DFT results

| formula | symmetry | system | functional | result | measured |
|---|---|---|---|---|---|
| Cs4Au6S5 | P31m | under an applied pressure of 2 GPa | r²SCAN | lattice parameter a 10.17 Å; lattice parameter c 5.018 Å; crystal density 6.927 g/cm3; mean nearest-neighbour (NN) spacing 2.612 Å; shortest Au nearest-neighbour distance 2.309 Å; longest Au–neighbour distance in the first coordination sphere 2.313 Å | Cs4Au6S5 (P31m) at ambient pressure: a = 10.243 Å (single crystal, single-crystal X-ray diffraction) |
| WS2 | P21/c | - | r²SCAN | D(E) averaged from about 0.4 eV below to about 0.4 eV above E_F 0.234 states/eV per atom | - |
| CuAu-I ordered GaInAs2 | - | under an applied pressure of 1.5 GPa | HSE06 | theoretical band gap 0.80 eV | Ga0.5In0.5As (alloy, F-43m) at ambient pressure: band gap = 0.75 eV |
| ZrSiCSn | Pmm2 | - | PBE | D(E) averaged from about 0.2 eV below to about 0.2 eV above E_F 0.683 states/eV per atom | - |
| In2SeS | P-6m2 | - | LDA | second-order elastic constant C13 18.30 GPa; second-order elastic constant C33 49.01 GPa; second-order elastic constant C44 11.92 GPa; Poisson's ratio (Voigt–Reuss–Hill average) 0.284 | - |
| Hf2Zr4Ni3Pt3Ge6 | P-4m2 | sheared by +2.25% between the [100] and [001] axes | r2SCAN+SOC | theoretical E_g (direct) 0.390 eV | - |
| KYHg2Cl8 | Cm | - | PBEsol | average electron effective mass 0.86 m_0 | - |
| AlAs | - | under an applied pressure of 2 GPa | PBEsol | lattice parameter a 5.632 Å; crystal density 3.789 g/cm3; mean nearest-neighbour (NN) spacing 2.439 Å; shortest As nearest-neighbour distance 2.439 Å; longest As–neighbour distance in the first coordination sphere 2.439 Å; relative change in volume ΔV/V_0 -2.576 % | AlAs (F-43m) at ambient pressure: a = 5.66 Å (298 K); AlAs (cubic, F-43m) at ambient pressure: density = 3.76 g/cm³ (300 K) |